{"compound": "AuCsF6", "space_group": "R-3", "method": "HSE", "cell parameter a [Å]": 8.103, "lattice constant c [Å]": 8.195, "density ρ [g cm⁻³]": 4.745, "average nearest-neighbor distance [Å]": 2.060, "lab value": "a = 7.81 Å (powder XRD)"}
{"compound": "Al2Ga2BAs5", "space_group": "R3m", "method": "r²SCAN", "enthalpy of formation [eV atom⁻¹]": -0.32}
{"compound": "Ti2Tl2O7", "space_group": "C2/m", "method": "PBEsol+U", "volume per atom [Å³ per atom]": 15.0}
{"compound": "TiZr2S2Se4", "space_group": "P3m1", "system": "biaxial ε∥ = -1%, (0001) plane", "method": "HSE06+D3(BJ)", "calculated bandgap energy [eV]": 0.37}
{"compound": "Mn5PtNi2", "space_group": "I4/mmm", "method": "PET-OMat-S (machine-learned potential)", "remark": "without LO-TO splitting", "top zone-centre optical mode [cm-1]": 253}
{"compound": "CrHgO2", "space_group": "R-3m", "method": "PET-OMat-S (machine-learned potential)", "single-crystal elastic constant C44 [GPa]": 5.23, "ν (Hill average)": 0.388}
{"compound": "AsSO", "space_group": "I4/mmm", "method": "GGA-PBEsol", "enthalpy of formation [eV atom⁻¹]": -0.48}
{"compound": "Sc2Y2Ge2N", "space_group": "I4/mmm", "method": "PET-OMAD-S (machine-learned potential)", "enthalpy of formation [eV atom⁻¹]": -1.31}
{"compound": "In4NAs3", "space_group": "P3m1", "method": "r²SCAN", "DOS near EF (about ±0.2 eV) [states/eV per atom]": 0.076}
{"compound": "CdCa", "space_group": "Fd-3m", "method": "MVS", "DOS near EF (about ±0.2 eV) [states/eV per atom]": 0.128}
{"compound": "Cu3NiPt4", "space_group": "P4/mmm", "system": "under uniaxial strain of +3% in the [100] direction", "method": "PET-OMat-S (machine-learned potential)", "volume per atom [Å³ per atom]": 13.8}
{"compound": "Cu3Nb4", "space_group": "P6/mmm", "method": "GGA-PBEsol", "DOS near EF (about ±0.2 eV) [states/eV per atom]": 0.896, "VRH shear modulus G [GPa]": 74.87, "Young's modulus (Voigt–Reuss–Hill average) [GPa]": 198.2, "single-crystal elastic constant C11 [GPa]": 284.1, "single-crystal elastic constant C12 [GPa]": 167.4, "single-crystal elastic constant C13 [GPa]": 102.9}
{"compound": "LiCe2OsO6", "space_group": "P21/c", "method": "GGA-PBEsol", "average of the 8 shortest interatomic distances from the Ce site [Å]": 2.416}
{"compound": "Ag3BrI2", "space_group": "Imm2", "method": "HSEsol", "CBM effective mass [m_e]": 0.21}
{"compound": "Ru2Ir9Co", "space_group": "P4/mmm", "system": "+1.2% biaxial strain in the (001) plane", "method": "PET-OMat-S (machine-learned potential)", "volume per atom [Å³ per atom]": 14.3}
{"compound": "Na2CsAsSe4", "space_group": "I-42m", "method": "GGA-PBEsol", "single-crystal elastic constant C33 [GPa]": 22.48, "single-crystal elastic constant C44 [GPa]": 5.00, "ν (Hill average)": 0.346, "aggregate compressional wave velocity VP [km s⁻¹]": 2.723, "transverse sound velocity vt of the polycrystalline aggregate [km s⁻¹]": 1.322, "elastic Debye temperature θD [K]": 140.2}